r²SCAN, from the Fermi surface predicts that ordered Ta0.5Nb0.5B2 (Pmmm, No. 47) has a mean plasma energy ħω_p of 8.39 eV.
In experiments on NaAsS2 (monoclinic, P21/c), the density is 2.86 g/cm³ (directly measured density). PBEsol gives NaAsS2 (C2/c) a mass density of 3.09 g/cm³.
r²SCAN gives Rh5Zn2Ga37 (P422, No. 89) a net spin moment of 0.00 μB per atom.
r²SCAN gives Au2InAl2 (I4/mmm, No. 139) a calculated VBM–CBM gap of 0.00 eV.
r²SCAN predicts that Li3Tl2Pb (P-3m1, No. 164) has a formation energy per atom of -0.27 eV atom⁻¹.
PET-OMAD, anharmonic (SCPH) (on a structure that the potential relaxed and DFT didn't) predicts that BiInTe2 (R-3m, No. 166) (temperature: 300) has a lowest static phonon frequency in the supercell at 300 K (SCPH, machine-learned potential) of 20 1/cm, a SCPH static frequency of the lowest cell-doubling phonon at 300 K with an MLIP of 30 1/cm, a lowest static optical phonon frequency at Γ, if that mode is polar (SCPH, ML potential, 300 K) of 58 1/cm, a SCPH anharmonicity score at 300 K computed with a machine-learned interatomic potential of 0.33, a MLIP-based SCPH lattice vibrational free energy at 300 K of -84.8 meV per atom and an onset temperature of phonon stability (SCPH, ML potential) of 0.0 K.
In experiments on NiP2 (C2/c), the volume is 14.50 Å³/atom (diffraction). r²SCAN, at 300 K with vibrations predicts that monoclinic NiP2 has an equilibrium volume at 300 K (r2SCAN + phonons) of 14.78 Å³/atom.
r²SCAN gives LaBiSb (Cmcm, No. 63) a volume of 31.3 Å³/atom.
PBEsol gives PdAs (P63/mmc) a mass density of 8.82 g/cm³ and an electronic DOS g(EF) of 0.44 per eV per atom.
r²SCAN with the coupling to phonons gives Li5Au8Sn3 (Pm-3m, No. 221) a Sommerfeld constant γ from r2SCAN of 15.90 mJ/(mol K²).
r²SCAN gives AuBrCl2 (C2/c) a principal EFG component Vzz at Cl of 30.39 10²¹ V/m², an asymmetry parameter of the electric field gradient at the chlorine site of 0.08, a chlorine-35 nuclear quadrupole resonance (NQR) frequency of 30.06 MHz and a CQ(³⁵Cl) of 60.04 MHz.
r²SCAN gives ScPdZn (Cmcm) a phonon-limited electrical resistivity at 300 K in the lowest-resistivity direction of 12.06 μΩ·cm, a ρ_max/ρ_min over crystal directions of 1.89, a phonon contribution to the resistivity at 77 K (Ziman formula, r2SCAN meta-GGA) of 2.91 μΩ·cm, a temperature coefficient of the phonon-limited resistivity at 300 K in r2SCAN of 0.358 % per K, a Drude relaxation time at 300 K (r2SCAN) of 11.8 fs and a plasma energy ħω_p (r2SCAN) of 4.86 eV.